Calculated properties

When AlNV2 (P6_3/mmc) is calculated with r2SCAN, the formation energy is -0.90 eV/atom. When kesterite AgCuSe4SnZn is calculated with r2SCAN+rVV10, the formation energy is -0.43 eV/atom. When Au20HePd28 (P4/mmm) (without spin polarization) is calculated with r2SCAN, the formation energy is -0.01 eV/atom. We ran r2SCAN+rVV10 on As3Be3Y (R-3) and found that its formation energy is -0.66 eV/atom. We ran r2SCAN+U on In11Mo12O48Y (Cmmm) and found that its formation energy is -2.03 eV/atom. We ran r2SCAN on Al2Ba3N4 (Pnna) and found that its formation energy is -1.12 eV/atom. When AgSTl (Pnma) is calculated with HSE06, the formation energy is -0.26 eV/atom. Measurements on it find a formation enthalpy of -72.91 kJ/mol (298 K, EMF). We ran r2SCAN on AsPd8Sn2 (P4/mmm) and found that its formation energy is -0.49 eV/atom. When Mn3Al9Sn (P63/mmc) is calculated with r2SCAN, the formation energy is -0.07 eV/atom. When ordered HgSe0.25S0.75 (C2) is calculated with r2SCAN, the formation energy is -0.24 eV/atom. We ran HSE06 on double perovskite Ba2CaO6Te and found that its formation energy is -2.43 eV/atom. We ran r2SCAN+rVV10 on Hg3STe2 (Cc) and found that its formation energy is -0.16 eV/atom. We ran r2SCAN on CaCl3Tl (Cmcm) and found that its formation energy is -2.14 eV/atom. We ran optB86b-vdW on S3Zr (P2_1/m) and found that its formation energy is -1.33 eV/atom. Experimentally, S3Zr (P21/m) has a formation enthalpy of -1.606 eV/atom (powder, assessed value from Chemical Thermodynamics of Zirconium). When Bi2Al4O9 (Pbam) is calculated with r2SCAN, the formation energy is -2.67 eV/atom. We ran r2SCAN on BCuHg2Se4 (I-4) and found that its formation energy is -0.21 eV/atom.